As measured, unstrained MnPt (P4/mmm) has a band gap of 0 eV (metallic, no gap). CuAu-I-type MnPt (+2.25% uniaxial strain along [100]) was studied in HSE, where its calculated band gap equals 0.00 eV.
CsKTl2Se4 (space group I4) was studied in GGA-PBEsol, where its energy relative to the I422 order with 100% unlike pairs equals -2.570 meV/atom.
PtSrI6 (space group R-3m) was studied in HSE06+D3 (remark: doubtful), where its mean electron effective mass equals 0.18 electron masses.
Within GGA-PBEsol, Ni4Co3 (space group I4/mmm) is found to have a density of states within about 0.2 eV of the Fermi level of 1.089 states/eV per atom, a spin polarisation near the Fermi level of -71.82 % and a largest spin moment on one atom of 1.657 μB.